{"formula": "CdMg3Te4", "sg": "Pmm2", "xc": "hybrid DFT (HSE06)", "calculated band gap [eV]": 2.71, "experiment": "CdMg3Te4 (alloy, F-43m): band gap 2.8 eV (film)"}